compound  symmetry  lab value  functional  result
CsH5I2O6F4  P21/c, #14  -  r2SCAN meta-GGA  formation enthalpy -1.24 eV per atom
Hf2TiAg  P4/mmm, #123  -  r2SCAN meta-GGA  DOS at the Fermi level 0.79 per eV per atom
Sc4Rh7P6  Im-3m, #229  -  r2SCAN meta-GGA  scandium 3d occupation number per atom 1.9; occupied Sc 3d band center relative to the Fermi level -3.40 eV; rhodium 4d occupation number per atom 8.2; occupied Rh 4d band center relative to the Fermi level -3.70 eV; phosphorus 3p occupation number per atom 3.6; occupied P 3p band center relative to the Fermi level -5.10 eV
Ti4V2Ge3C3  C2/c, #15  -  r2SCAN meta-GGA  Ti 3d PDOS at E_F (states/eV/Ti atom) 0.65; V 3d PDOS at E_F (states/eV/V atom) 1.07; Ge 4s PDOS at E_F (states/eV/Ge atom) 0.016; Ge 4p PDOS at E_F (states/eV/Ge atom) 0.20; C 2p PDOS at E_F (states/eV/C atom) 0.052
LiCaGaP2  C2/m  -  r2SCAN meta-GGA  Li-site V_zz -0.065 ×10²¹ V/m²; η_Q(Li) 0.12; Li quadrupolar coupling magnitude 0.063 MHz; frequency of the uppermost Li NQR line 0.031 MHz; Ca-site V_zz 3.06 ×10²¹ V/m²; η_Q(Ca) 0.24
V6AlSb  Pm-3  -  r2SCAN meta-GGA  unscreened intraband plasma energy 2.86 eV; lowest bulk plasmon energy 19.83 eV; quasi-static Q_LSPR (−ε_1/ε_2) at 633 nm 0.03; solar absorptance of an opaque sample 38 %; VLT (10 nm film) 16 %; mean interband ε″ (800–2500 nm) 48
AgGeTe2  Pmn21  -  r2SCAN+rVV10  real part ε_1 of the complex permittivity for 633 nm light 6.9; imaginary part of the relative permittivity at 633 nm 7.7
Ca2HgCl6  C2/m, #12  -  r2SCAN+rVV10 shifted to the HSE06 gap  E_onset (direct absorption, α = 1/μm) 4.14 eV; calculated blueshift of the absorption onset from the bandgap 0.37 eV; E_onset (direct absorption, α = 10/μm) 4.64 eV; absorption coefficient at 589 nm from direct transitions 0.00 per μm; ideal solar cell efficiency η (thickness L = 0.5 μm, direct absorption) 0.0 %
C7H5ClO2Ru  P21/c  -  r2SCAN+rVV10  average atomic basin volume of ruthenium from Bader analysis 15.2 Å^3; average atomic basin volume of hydrogen from Bader analysis 5.8 Å^3; average atomic basin volume of carbon from Bader analysis 10.7 Å^3; average atomic basin volume of oxygen from Bader analysis 19.3 Å^3; average atomic basin volume of chlorine from Bader analysis 33.0 Å^3
SrAlF5 (strontium aluminum fluoride)  P21/c, #14  volume 12.76 Å³/atom (295 K, diffraction)  r2SCAN meta-GGA  cell volume per atom 12.6 Å^3/atom
C14H11NO2S  P-1  -  r2SCAN+rVV10  NN C–H separation 1.08 Å; distance between nearest carbon atoms 1.39 Å; NN O–S separation 1.44 Å; NN C–N separation 1.48 Å
NiCu3Al2  Cmmm, #65  -  r2SCAN meta-GGA  hyperbolic bandwidth 0.00 eV; mean interband ε″ (800–2500 nm) 15